How well do first-principles methods describe Tb(CH3ON)2(HCO2)3 (C2)?

Volume. Calculations give 9.93 Å³/atom with r²SCAN. Measurements give 10.11 Å³/atom (293 K, diffraction).